Computed values

orthorhombic K2Ag2TiSe4 (C222, No. 21), neutral Se_Ag center (site 2 of 2), 36-atom supercell, elemental reference states
functional: DFT (LDA)
remark: doubtful: it includes the strain energy of another functional's geometry
defect formation energy: 1.60 eV

hexagonal Y6GaSn2 (P-62m, No. 189), (10-10) face, 21.3 Å thick
functional: DFT-r2SCAN
mean distance to the nearest neighbour: 3.086 Å
distance between the film's outermost nuclei: 19.62 Å
shortest distance between two atoms: 2.980 Å

tetragonal KBrF4 (I4/mcm, No. 140), Se_F center, sublattice concentration 1/16
functional: DFT-HSE06
calculated widest gap near the Fermi level: 2.090 eV
calculated gap between filled and empty levels: 2.090 eV
net spin moment of the cell: 1 μB
largest spin moment on one atom: 0.521 μB

orthorhombic AlB2PAs2 (Imm2, No. 44), (1 0 0) face, 8.8 Å thick
functional: SCAN
ionization potential: 5.61 eV

MnFe3 (P4/mmm)
functional: DFT-PBEsol
density of states within about 0.2 eV of the Fermi level: 1.028 states/eV per atom
mean Fermi velocity: 2.515 10⁵ m/s
spin polarisation near the Fermi level: 42.18 %
largest spin moment on one atom: 2.294 μB

tetragonal CaNiRuGe2 (I-4m2, No. 119), (1 0 0) face, 8.0 Å thick
functional: vdW-DF-C09
work function: 3.89 eV

V4Cr (R-3m), (10-11) surface, 6.9 Å film
functional: DFT-HSE06
density of states within about 0.2 eV of the Fermi level: 0.799 states/eV per atom

monoclinic Pd2Te2SeS (P2_1, No. 4)
functional: DFT-r2SCAN
calculated band gap: 0.00 eV

monoclinic ordered Cs0.6Rb0.4I (C2/m, No. 12), (1 0 0) face, 15.3 Å thick
functional: mBEEF
remark: doubtful: it includes the strain energy of another functional's geometry
surface energy: 0.25 J/m²

tetragonal ordered HgSe0.2Te0.8 (I-4, No. 82), (1 0 0) face, 20.3 Å thick
functional: DFT-HSE06
electron affinity: 4.50 eV

monoclinic PtPdNi2 (Cm, No. 8), neutral V_Pt center, 36-atom simulation cell
functional: DFT-PBEsol
remark: doubtful: it relaxed to a cell whose proportions differ from the given one's by over 8%
density of states within about 0.4 eV of the Fermi level: 1.523 states/eV per atom
spin polarisation near the Fermi level: -53.79 %
net spin moment of the cell: 18.43 μB
largest spin moment on one atom: 0.855 μB

orthorhombic InAu2Sb (Pmmn, No. 59), (1 0 0) face, 8.7 Å thick
functional: DFT (LDA)
density of states within about 0.2 eV of the Fermi level: 0.332 states/eV per atom

β-InSe
functional: DFT-r2SCAN
calculated widest gap near the Fermi level: 0.919 eV
calculated gap between filled and empty levels: 0.919 eV
observed: band gap = 1.34 eV (single crystal, 17 K, optical absorption edge)

B2 CoAl, Zn_Al center, sublattice concentration 1/16
functional: DFT-HSE06
density of states within about 0.4 eV of the Fermi level: 0.146 states/eV per atom

SrAg2SbAs (P4/nmm), (100) surface, 4.6 Å film
functional: DFT-HSE06
calculated band gap: 0.00 eV

4H-SiC, P_C center (site 2 of 2), sublattice concentration 1/16
functional: PBEsol+D3
remark: doubtful
substitution energy: 2.52 eV

trigonal Co2Pd7Ni5 (P3m1, No. 156), Mn_Ni center (site 4 of 5), 20% Mn doping
functional: r2SCAN+rVV10
density of states within about 0.4 eV of the Fermi level: 0.974 states/eV per atom
spin polarisation near the Fermi level: -62.60 %
net spin moment of the cell: 13.4 μB
largest spin moment on one atom: 3.871 μB

NaSO2Br (P21/m)
functional: DFT-r2SCAN
remark: doubtful: it relaxed to a cell whose proportions differ from the given one's by over 8%
transverse speed of sound in a polycrystal: 1.225 km/s
elastic Debye temperature: 148.5 K

GaAlBAs3 (Imm2)
functional: r2SCAN+D3(BJ)
hole mass (harmonic mean over directions): 0.203 m_e

monoclinic HfTiMo2N2 (Pm, No. 6), neutral Hf_Ti center, 24-atom supercell, elemental reference states
functional: DFT-PBEsol
defect formation energy: 0.40 eV

In7GaSe5S3 (Pm)
functional: HSE06+D3(BJ)
mean electron mass: 0.15 electron masses

tetragonal Nb4VGe3 (I4/mcm, No. 140), (1 0 1) face, 11.2 Å thick
functional: PET-MAD-S 1.6 (machine-learned potential)
surface energy: 2.21 J/m²

rhombohedral SnGeSeTe (R3m, No. 160), (0 1 0) face, 6.3 Å thick
functional: DFT-PBEsol
surface energy: 0.43 J/m²

tetragonal La2O (P4/mmm, No. 123)
functional: HISS
density of states within about 0.2 eV of the Fermi level: 0.785 states/eV per atom
mean Fermi velocity: 4.678 10⁵ m/s